Simulation summary

1. Nb (niobium) (space group #62): r2SCAN average volume per atom 18 Å³/atom; vs expt.: Nb (Im-3m): volume = 18.07 Å³/atom (diffraction)
2. tetragonal terbium pyrogermanate: r2SCAN average volume per atom 13 Å³/atom; vs expt.: volume = 13.32 Å³/atom (diffraction)
3. Al4IrRh3Ba (space group #129): r2SCAN+rVV10 average volume per atom 17 Å³/atom
4. beta-CuSCN (space group R3m): HSE06 average volume per atom 18 Å³/atom; vs expt.: CuSCN (Pbca): volume = 16.53 Å³/atom (diffraction)
5. Cu4Al3 (space group Cmcm): r2SCAN average volume per atom 13 Å³/atom
6. Cs2Mg2NH2Cl5 (space group #38): r2SCAN+rVV10 average volume per atom 22 Å³/atom
7. Mo7Si15BAsO48 (space group #1): r2SCAN+U average volume per atom 12 Å³/atom
8. CuZnAsO4 (space group R3): HSE06 average volume per atom 14 Å³/atom
9. Sn4Ni8Zr7Sb4 (space group #119): r2SCAN+rVV10 average volume per atom 19 Å³/atom
10. SeO3 (selenium trioxide) (space group #148): r2SCAN+rVV10 average volume per atom 12 Å³/atom; vs expt.: SeO3 (P-421c): volume = 15.32 Å³/atom (diffraction)
11. In2Se3 (indium(III) selenide) (space group #157): r2SCAN+rVV10 average volume per atom 28 Å³/atom; vs expt.: In2Se3 (R-3m): volume = 27.85 Å³/atom (diffraction)
12. FeBe2Y2Si2O10 (space group #14): HSE06 average volume per atom 10 Å³/atom
13. CuRe2O8 (copper(II) perrhenate) (space group #2): r2SCAN+U+rVV10 average volume per atom 14 Å³/atom
14. Al21NiAcNa2O35 (space group #2): r2SCAN average volume per atom 10 Å³/atom
15. Hf3RbN4 (space group #166): r2SCAN average volume per atom 14 Å³/atom
16. PdCaAs (space group #109): r2SCAN+rVV10 average volume per atom 21 Å³/atom
17. Sn3Hf2Sc3 (space group #63): r2SCAN average volume per atom 22 Å³/atom
18. Ir2Ag2O7 (space group #74): r2SCAN average volume per atom 12 Å³/atom
19. IrSr3O6 (space group #205): r2SCAN+rVV10 average volume per atom 15 Å³/atom
20. BiGa2Sb (space group #122): r2SCAN+rVV10 average volume per atom 30 Å³/atom
21. Ga3Mn5Ge2 (space group #63): r2SCAN average volume per atom 15 Å³/atom
22. SnCaCs2Br6 (space group #14): r2SCAN+rVV10 average volume per atom 37 Å³/atom
23. WLa2O6 (space group #15): r2SCAN average volume per atom 15 Å³/atom; vs expt.: WLa2O6 (Pmn21): volume = 15.04 Å³/atom (298 K, diffraction)
24. Al5In4Sb9 (space group #119): r2SCAN+rVV10 average volume per atom 31 Å³/atom